Simulation summary

Within PET-OMat-S (machine-learned potential), Fe₅Si₃ [#65] is found to have a volume of 10.6 Å3/atom. In the lab, Fe5Si3 (P63/mcm) shows a volume of 11.58 Å³/atom (diffraction). Within r2SCAN+D3(BJ), Hf₃Zr₂Se₁₀ [#12] is found to have a volume of 25.4 Å3/atom. Within DFT (PBEsol), CoPt [P4/nmm] is found to have a volume of 12.9 Å3/atom. As measured, CoPt (P4/mmm) has a volume of 13.34 Å³/atom (diffraction). InAl₂GaAs₂Sb₂ [#8] was studied in PET-OMat-S (machine-learned potential), where its volume equals 28.2 Å3/atom. ZrTa₈Nb₂ [#12] was studied in DFT (PBEsol), where its volume equals 18.0 Å3/atom. Within DFT (PBEsol), Sc2C [P-3m1] is found to have a volume of 17.6 Å3/atom. NbPtGe [#62] was studied in r2SCAN meta-GGA, where its volume equals 16.0 Å3/atom. Within HSE06 hybrid DFT, SrZnOTe [#36] is found to have a volume of 23.9 Å3/atom. Within DFT (PBEsol), In₂AlF₆ [#12] is found to have a volume of 13.9 Å3/atom. Within r2SCAN meta-GGA, Ca₂Zn₄AlSn₃ [#21] is found to have a volume of 22.0 Å3/atom. Within DFT (PBEsol), ZnCN₂ [#122] is found to have a volume of 13.0 Å3/atom. As measured, ZnCN2 (I-42d) has a volume of 13.16 Å³/atom (293 K, diffraction). LaCo₂Pt₂Si [#65] was studied in DFT (PBEsol), where its volume equals 15.6 Å3/atom. Within PET-OMat-S (machine-learned potential), Pt₅PdZn₄ [#123] is found to have a volume of 14.8 Å3/atom. MgCu2SiS4 [I-42m] was studied in r2SCAN meta-GGA, where its volume equals 18.6 Å3/atom. As measured, MgCu2SiS4 (Pmn21) has a volume of 18.83 Å³/atom (293 K, diffraction). Sr₃ReO₆ [#87] was studied in DFT (PBEsol), where its volume equals 14.4 Å3/atom. V6WO12 [R-3] was studied in DFT (PBEsol), where its volume equals 9.9 Å3/atom.